Simulation summary

1. RbMnCl3 (P4/mbm), spins up-up-down: r²SCAN magnetic moment 0.33 μB/atom
2. Cu8SF6 (R-3): GGA-PBEsol formation energy from the elements -0.80 eV/atom
3. Ti5Ru3 (P4/mmm), biaxially strained by +1.6% in the (100) plane: r²SCAN average DOS within approximately ±0.2 eV of the Fermi level 0.707 states/eV per atom, strain energy Es 9.504 meV/atom, average in-plane stress (tensile positive) 6.140 GPa
4. BiTe (F-43m): r²SCAN (remark: doubtful) average DOS within approximately ±0.2 eV of the Fermi level 0.837 states/eV per atom, ⟨vF⟩ 6.236 10⁵ m/s
5. MnP-type PdGe (Pnma), -3.6% biaxial strain in the (001) plane: r²SCAN a 5.545 Å, b lattice parameter 3.454 Å, c-axis lattice parameter 6.540 Å, calculated density 9.494 g/cm^3, mean nearest-neighbor separation 2.472 Å, shortest Pd–neighbor distance in the first coordination shell 2.472 Å; vs measured: PdGe (Pnma): a = 5.782, b = 3.481, c = 6.259 Å (diffraction, on the paper's own axes)
6. Cd3PtGa3Ge2 (P-62m), pressurized to 9 GPa: LAK cell volume per atom 18.1 Å3/atom
7. AlGeTaO6 (P42nm): mBJ hole conductivity effective mass (directional harmonic mean) 1.797 m0
8. MnFeRhGe (F-43m), biaxially strained by -1.6% in the (111) plane: HSE (remark: doubtful: the cells may be in different spin or electronic states, so their differences needn't come from the stated change) magnetic moment 1.56 μB/atom
9. SnZn6S7 (R3m): HSE calculated VBM–CBM gap 0.90 eV
10. MgPbSe2 (I-42d): DFT-LDA lowest zone-center optical phonon frequency (negative if imaginary) 28.18 1/cm
11. C7H10O5 (P2_1), pressurized to 6 GPa: rVV10 lowest zone-center optical phonon frequency (negative if imaginary) 63.53 1/cm
12. PbMoF6 (P312), uniaxial strain ∥ [0001]: +3%: LAK max. atomic spin moment ms 1.705 μ_B